LaIrCoO6 in P312 was studied in r2SCAN meta-GGA, where its V/N equals 12.7 Å3/atom.
2H-indium arsenide was studied in LAK, where its V/N equals 30.0 Å3/atom. As measured, InAs (F-43m) has a volume of 27.79 Å³/atom (diffraction).
rhombohedral VPbO₂ in R3̄m, #166 was studied in r2SCAN meta-GGA, where its V/N equals 14.5 Å3/atom.
Y6AlGaSe4 in C2/m was studied in DFT (PBEsol), where its V/N equals 23.8 Å3/atom.
Within DFT-LDA, D022 VNi₃ is found to have a V/N of 10.4 Å3/atom. When it is measured, the volume is 11.31 Å³/atom (diffraction).
Within SevenNet-0 (machine-learned potential), hexagonal Ti₃C₂Ta in P6₃/mmc, #194 is found to have a V/N of 13.1 Å3/atom.
Within DFT (PBEsol), LiNbO3-type zinc metastannate in R3c, #161 (+2.25% [0001] uniaxial strain) is found to have a V/N of 11.4 Å3/atom.
Within r2SCAN meta-GGA, cubic MgTiIrIn in F4̄3m, #216 is found to have a V/N of 16.6 Å3/atom.